First-principles data

LuCuSe2 in P21/c, No. 14, compare: mixture; PBEsol; V_PBEsol 19.56 Å³/atom; PBEsol formation energy -1.150 eV atom⁻¹
Sc3Ta2N6 in C2/m, No. 12; r2SCAN; net magnetic moment μ 0.00 Bohr magnetons per atom
Er3Pd2ZnAl3 in P-62m, No. 189; PBE; cell volume per atom 19.7 Å³/atom
Ba2LaTaO6 in C2/m; PBE; cell volume per atom 16.4 Å³/atom
Li3BeF5 in P21, No. 4; r2SCAN; net magnetic moment μ 0.00 Bohr magnetons per atom
Cu4Hf3O8 in R-3m, No. 166; r2SCAN; net magnetic moment μ 0.00 Bohr magnetons per atom
K2CuFeF6 in Fm-3m, No. 225; HSE06; theoretical energy band gap 1.34 eV
Mn4As3 in I-4m2, No. 119; r2SCAN; E_form -0.39 eV atom⁻¹
K2NiCoCl6 in P-3m1, No. 164; r²SCAN+U+rVV10; crystallographic density Dx 2.89 g/cm³; energy relative to competing phases 15 meV per atom
RbZr3I6 in P-1, No. 2; r²SCAN+D3; net magnetic moment μ 0.00 Bohr magnetons per atom
boric oxide in Aea2, No. 41; a learned potential, on a structure that the potential relaxed and DFT didn't; volume after relaxation with a machine-learning interatomic potential instead of DFT 10.27 Å³/atom; formation energy from a machine-learning potential on its own relaxed structure without DFT relaxation -2.633 eV atom⁻¹; MLIP energy above competing phases (MLIP-relaxed structure, no DFT relaxation) 53 meV per atom; vs experiment: B2O3 (P3121): volume 9.05 Å³/atom (diffraction); B2O3 (phase not stated): formation enthalpy -1272.8 kJ/mol (298 K, crystalline)
TiCr2C2Cl2 in P-3m1, No. 164; r²SCAN+rVV10; crystallographic density Dx 4.28 g/cm³; energy relative to competing phases 18 meV per atom; E_coh per atom 5.25 eV atom⁻¹
Sr4Pt3Si5 in P-6m2, No. 187; r2SCAN; E_form -0.91 eV atom⁻¹
LaBiCu2Se4 in P3m1, No. 156; r2SCAN; E_form -0.87 eV atom⁻¹
Ba2TaO3N in I4mm, No. 107; r²SCAN+rVV10; theoretical lowest direct bandgap 2.06 eV
CaMg8O9 in Immm, No. 71; r2SCAN; cell volume per atom 9.8 Å³/atom
lead monoxide in Cmce, No. 64; rev-vdW-DF2; cell volume per atom 22.4 Å³/atom; vs experiment: PbO (P4/nmm): volume 19.64 Å³/atom (diffraction)
Rb2CoVS4 in Fddd, No. 70; r²SCAN+rVV10; E_form -1.22 eV atom⁻¹
Mn2O3(OH) in Pmc21, No. 26; r²SCAN+U; crystallographic density Dx 4.45 g/cm³; energy relative to competing phases 6 meV per atom
SiPN3 in Cc; PBE; net magnetic moment μ 0.00 Bohr magnetons per atom
magnesium nitride chloride in R3m, No. 160; r2SCAN; net magnetic moment μ 0.00 Bohr magnetons per atom
Th2CCl2 in P-3m1; r²SCAN+rVV10; crystallographic density Dx 7.51 g/cm³; energy relative to competing phases -82 meV per atom; E_coh per atom 6.28 eV atom⁻¹; electronic density of states at the Fermi level N(EF) 0.24 per eV per atom
LaCo3Ni2 in P6/mmm, No. 191, double counting: fixed, kelvin: 600; PBEsol+DMFT at 600 K with a fixed double counting, paramagnetic; DMFT bandgap Eg in the PM phase 0.0 eV; mass enhancement m*/m from DFT+DMFT 2.3; electronic specific heat coefficient γ per formula unit from dynamical mean-field theory 98.8 mJ/(mol K²); maximum persistent local moment μ_loc (one Cartesian component, paramagnetic DMFT) 0.8 μ_B; largest instantaneous local magnetic moment along one axis from DMFT 1.62 μ_B
NaBiF4 in P3; r²SCAN+rVV10; cell volume per atom 12.9 Å³/atom
Ti2ZnB2 in Pmmm, No. 47; r2SCAN; theoretical energy band gap 0.00 eV
Ba2ZnTeO6 in R-3m, No. 166; HSE06; theoretical energy band gap 4.00 eV; vs experiment: band gap 3.52 eV (12-layer polytype, powder, UV-visible absorption)
chromium(III) tantalate in I41md, No. 109; r2SCAN; largest atomic magnetic moment 2.41 μ_B; magnetisation μ0M 0.00 T; energy by which FM order is favored over the best competing order -2 meV per magnetic atom
V3TeBr7 in P3m1; r²SCAN+rVV10; cell volume per atom 26.2 Å³/atom
LiOsWO6 in P321, No. 150; HSE06; theoretical energy band gap 1.62 eV
MoOsIr in Ama2; r2SCAN; first-stage gravimetric Fe uptake capacity 11.7 %
W4ReSi2B in I4/mcm, No. 140; r2SCAN; E_form -0.14 eV atom⁻¹
HfAuAl in P63mc, No. 186, treated as non-magnetic; r2SCAN; cell volume per atom 19.6 Å³/atom